Calculated properties

| Crystal | Space group | Case | Method | Remark | Result | experiment |
|---|---|---|---|---|---|---|
| Sn₂SiGeSe₈ | - | two-dimensional crystal | hybrid DFT (HSE06) | - | IP 6.28 eV | - |
| Ir-Mn compound IrMn | #123 | -1.5% uniaxial deformation along [110] | LAK | - | density of states N(E) averaged over approximately E_F ± 0.2 eV 0.714 states/eV per atom; mean Fermi velocity ⟨v_F⟩ 5.368 10⁵ m/s; near-E_F spin polarization 17.31 % | - |
| tin sulfide (SnS₂) | - | two-dimensional crystal | DFT (PBE) | - | IP 6.82 eV | - |
| scandium niobium oxide (ScNbO₄) | #115 | - | r2SCAN+rVV10 | - | calculated band gap 2.26 eV | ScNbO4 (monoclinic wolframite-type, P2/c): band gap = 4.8 eV (powder, UV-vis diffuse reflectance) |
| InBiSe₂Te | #160 | - | PBE+D3(BJ) | without LO-TO splitting | highest Γ-point phonon frequency 175 cm⁻¹ | - |
| rock-salt TaC | - | - | revPBE | - | average volume per atom 11.3 Å³ per atom | volume = 11.04 Å³/atom (diffraction) |
| SrCaTi2O6 | P4mm | +1.2% biaxial strain in the (001) plane | DFT (PBEsol) | doubtful | shortest center-to-vertex distance in the Sr coordination polyhedron 2.666 Å; first-shell Sr bond distance (max.) 2.890 Å | - |
| Si₃P₄ | #176 | - | DFT (PBE) | - | enthalpy of formation 0.08 eV atom⁻¹ | - |
| In₂CuSe₃Br | #1 | - | DFT (PBEsol) | - | m_e* 0.15 mₑ | - |
| Ti-Co-Al compound TiCo₂Al₃ | #164 | - | DFT (PBE) | - | density of states N(E) averaged over approximately E_F ± 0.2 eV 0.866 states/eV per atom; near-E_F spin polarization -13.90 %; maximum atom-resolved spin moment 0.612 Bohr magnetons | - |
| CuPt-ordered GaAlAs2 | R3m | - | PBEsol+D3 | - | calculated band gap 0.94 eV | - |
| cesium potassium magnesium selenide (CsKMgSe₂) | #115 | at 4.5 GPa | DFT (LDA) | doubtful | m_h* (harmonic average over directions) 1.056 mₑ | - |
| Sn4S7Se | R3m | +2.4% uniaxial strain along [11-20] | PET-OMat-S (machine-learned potential) | - | energy difference ΔE with respect to the unstrained lattice 2.665 meV per atom; σ (uniaxial, tension positive) 1.383 GPa | - |
| lithium manganese cobalt oxide (LiMn₃Co₄O₁₂) | #204 | - | PBE+U | - | average volume per atom 9.6 Å³ per atom | - |
| wurtzite CdTe | - | - | PW91 | - | average volume per atom 35.8 Å³ per atom | CdTe (F-43m): volume = 34.01 Å³/atom (diffraction) |
| La3YO6 | P3m1 | -3% uniaxial strain along [1-100] | DFT (PBE) | - | mean ε_trans 1.567 % | - |
| ZrGeO₄ | #115 | at 12 GPa | GLLB-SC | doubtful | m_h* (harmonic average over directions) 2.479 mₑ | - |
| Na₂HCl | #166 | under biaxial strain of +1% in the (10-10) plane | r2SCAN+D3(BJ) | - | calculated band gap 4.48 eV | - |
| rock-salt HfN | - | +2.25% (001) biaxial strain, out-of-plane dimension fixed | DFT (PBE) | - | min. optical phonon freq. at Γ (imag. as negative) 416.6 cm⁻¹ | - |
| CaZn3O4 | R3m | - | MACE-MPA-0 (machine-learned potential) | doubtful: the cell is unstable against strain in DFT | second-order elastic constant C11 147.0 GPa; second-order elastic constant C12 90.43 GPa; second-order elastic constant C13 68.73 GPa; second-order elastic constant C33 177.3 GPa; second-order elastic constant C44 -11.08 GPa | - |
| cadmium chloride (CdCl₂) | - | two-dimensional crystal | DFT (PBE) | - | mean nearest-neighbour (NN) spacing 2.677 Å; vertical height h between the lowest and highest atoms 2.882 Å; unit-cell parameter a 3.908 Å; avg. NN distance at the Cd site (6 neighbors) 2.677 Å | - |
| yttrium silver selenide (YAgSe₂) | #19 | - | DFT (PBEsol) | - | average volume per atom 23.7 Å³ per atom | - |
| Ta4BC | P4/nbm | - | DFT (r2SCAN) | - | average volume per atom 13.2 Å³ per atom | - |
| Ta₄Sn₂C₃Ge₃ | #156 | - | DFT (PBEsol) | - | density of states N(E) averaged over approximately E_F ± 0.4 eV 0.579 states/eV per atom | - |